Calculated properties

Within DFT-PBEsol, VMo (Cmmm) is found to have a density of states within about 0.2 eV of the Fermi level of 0.849 states/eV per atom, a mean Fermi velocity of 5.312 10⁵ m/s, a Drude plasma energy (mean over directions) of 7.512 eV and a resistivity times mean free path, ρλ (mean over directions) of 5.992 10⁻¹⁶ Ω m².
Within r²SCAN+rVV10, KLiZrF6 (P312) is found to have an energy of formation of -3.68 eV per atom.
MgPb2Zn2Se5 (I-4m2) was studied in HISS, where its volume equals 29.1 Å³ per atom.
Within r²SCAN+D3(BJ), AsP3Te6 (Pm) (remark: doubtful: the cell and its end members may not have kept one structure) is found to have an energy of mixing from As2Te3 and P2Te3 in the R-3m structure of -4.855 meV/atom.
Within rVV10, In2BiSbS2 (Cm) is found to have a bulk modulus of 19 GPa.
Within DFT-PBEsol, AgBSe2 (Cc) (at 2 GPa) (remark: without LO-TO splitting) is found to have a top optical phonon of 810 cm⁻¹.
Mo3Au2 (I4/mmm) was studied in DFT (LDA), where its density of states within about 0.2 eV of the Fermi level equals 0.732 states/eV per atom.
Within PET-OMat-S (machine-learned potential), WRh6Sn (P4/mmm) is found to have a lowest optical phonon at the zone centre (negative if imaginary) of 93.71 cm⁻¹.
Within DFT (r2SCAN), ordered Mg0.5Cd0.5Be2Te3 (P3m1) is found to have a calculated band gap of 1.81 eV.
Within optPBE-vdW, CdHg5S2Se4 (P1) (biaxial ε_∥ = +1%, (001) plane) (remark: without LO-TO splitting) is found to have a top optical phonon of 241 cm⁻¹.
LaCuO2 (P63/mmc) was studied in DFT (r2SCAN), where its volume equals 18.1 Å³ per atom. Experimentally, LaCuO2 (R-3m) has a volume of 18.10 Å³/atom (diffraction).
CaCo2Si2 (I4/mmm) was studied in DFT (r2SCAN), where its lattice constant a equals 3.866 Å, its lattice constant c equals 9.881 Å, its density equals 4.816 g/cm³ and its mean distance to the nearest neighbour equals 2.406 Å. In the lab, it shows a = 3.916, c = 9.918 Å (X-ray diffraction).
La2Pt2SbP (P3m1) was studied in DFT-PBEsol, where its elastic constant C33 equals 110.1 GPa, its elastic constant C44 equals 40.58 GPa, its Drude plasma energy (mean over directions) equals 2.139 eV, its Drude plasma energy (in the basal plane) equals 2.516 eV, its Drude plasma energy (along c) equals 1.035 eV and its resistivity times mean free path, ρλ (mean over directions) equals 39.98 10⁻¹⁶ Ω m².
La2ScRhZn2 (I4/mmm) was studied in SG4 (remark: doubtful: the cell and its end members may not have kept one structure), where its energy of mixing from Sc3RhZn2 and La3RhZn2 in the P4/mmm structure equals 62.58 meV/atom.
Within DFT-PBEsol, Ti2VMoSi4 (Pmm2) is found to have a volume of 14.1 Å³ per atom.
Within DFT-PBEsol, cubic perovskite BaNbO3 is found to have an energy of formation of -2.96 eV per atom.
V5Pt (Cmmm) was studied in hybrid DFT (HSE06), where its elastic Debye temperature equals 437.7 K.
MgScCuZn (F-43m) was studied in SCAN, where its density of states within about 0.2 eV of the Fermi level equals 0.505 states/eV per atom and its mean Fermi velocity equals 5.774 10⁵ m/s.
Sc2AuIn (P4/mmm) (at p = 1 GPa) was studied in TASK, where its density of states within about 0.2 eV of the Fermi level equals 0.557 states/eV per atom.
Mg5Co (P4/mmm) was studied in hybrid DFT (HSE06), where its bulk modulus equals 49 GPa.
Within SevenNet-l3i5 (machine-learned potential), Cs2SrMg2S4 (C2/m) is found to have a volume of 30.7 Å³ per atom.
Within DFT-PBEsol, Ba3Ti2S6 (I4/mmm) (biaxial ε_∥ = +1%, (001) plane) is found to have a lowest optical phonon at the zone centre (negative if imaginary) of 48.51 cm⁻¹.
Within DFT (LDA), GeBi2S2Te2 (R3m) is found to have a volume of 26.6 Å³ per atom.
BeHgGe2As4 (I-42m) was studied in vdW-DF3-opt2 (remark: doubtful: it includes the strain energy of another functional's geometry), where its energy of formation equals -0.01 eV per atom.